Computed values

Experimentally, unstrained FeRbCl3 (P63/mmc) has an ordered moment of 2 μB (for Fe, 1.6 K, neutron powder diffraction). When FeRbCl3 (space group P63/mmc) (ε_biax = +2% in the (0001) plane) is calculated with r2SCAN, the largest spin moment on one atom is 3.548 μB, the energy relative to the unstrained cell is 2.677 meV/atom and the mean in-plane stress, positive in tension is 0.757 GPa.

We ran PBE+U on LaMnSbO6 (space group P-31c) and found that its volume is 13.6 Å³ per atom.